r2SCAN+rVV10 gives Ag1 Na7 Te4 (P4_2/nmc) a cell volume per atom of 30.3 A^3/atom.
r2SCAN gives Ti4Si2Te (Cmce) a cell volume per atom of 16.7 A^3/atom.
r2SCAN gives Be1 O6 V2 (C2) a cell volume per atom of 13.9 A^3/atom.
HSE06 predicts that Co1 La1 O3 (Pnma) has a cell volume per atom of 10.9 A^3/atom. Experiment gives Co1 La1 O3 (Pm-3m) a volume of 11.15 Å³/atom (diffraction).
r2SCAN+rVV10 predicts that F3 O30 Sb23 (Cm) has a cell volume per atom of 18.1 A^3/atom.
r2SCAN+D4 predicts that Bi1 Rh2 Sb1 (P2_1/m) has a cell volume per atom of 19.4 A^3/atom.
r2SCAN gives Ag1 Ni17 Se4 Sn4 (P4mm) a cell volume per atom of 14.0 A^3/atom.
r2SCAN gives Hg1 Rh4 Te2 Zn1 (P4mm) a cell volume per atom of 20.5 A^3/atom.
HSE06 gives B2 O6 V3 (Pnnm) a cell volume per atom of 9.9 A^3/atom.
r2SCAN gives Ge1 O12 Pb2 Se4 (P2_1/c) a cell volume per atom of 14.7 A^3/atom.
OFR2 gives Ge1 Ni1 Ta1 (Pnma) a cell volume per atom of 13.8 A^3/atom.
HSE06 gives Ge1 O3 Tl2 (P-1) a cell volume per atom of 20.4 A^3/atom.
r2SCAN+rVV10 predicts that Pb1 Te3 W1 (P-1) has a cell volume per atom of 29.8 A^3/atom.
r2SCAN+rVV10 gives NaOH (P21/c) a cell volume per atom of 9.6 A^3/atom. Experiment gives NaOH (P21/m) a volume of 10.98 Å³/atom (diffraction).
r2SCAN+rVV10 gives Ge1 Sc4 Te4 (P2_1/m) a cell volume per atom of 27.0 A^3/atom.
r2SCAN+rVV10 predicts that N4 O1 Sr8 (F-43m) has a cell volume per atom of 24.9 A^3/atom.
r2SCAN+rVV10 predicts that Cd2 Mg1 Te3 (Cc) has a cell volume per atom of 34.2 A^3/atom.
r2SCAN+U gives HgV2O6 (C2/m) a cell volume per atom of 12.6 A^3/atom. As measured, HgV2O6 (Pbca) has a volume of 11.81 Å³/atom (diffraction).
r2SCAN predicts that Ba5BiSc2O7 (P4/mmm) has a cell volume per atom of 20.4 A^3/atom.
optB86b-vdW gives MgIrSn2 (Cmcm) a cell volume per atom of 20.5 A^3/atom.
r2SCAN gives Al8 Co4 Zr3 (Fm-3m) a cell volume per atom of 14.6 A^3/atom.
PBEsol predicts that Cu1 K1 Te1 (P2_13) has a cell volume per atom of 28.5 A^3/atom. In experiments on Cu1 K1 Te1 (P63/mmc), the volume is 28.57 Å³/atom (diffraction).
r2SCAN gives In1 Nb1 Pt1 (F-43m) a cell volume per atom of 20.2 A^3/atom.
HSE06 gives Ag1 In1 S4 Zn2 (I-4) a cell volume per atom of 22.2 A^3/atom.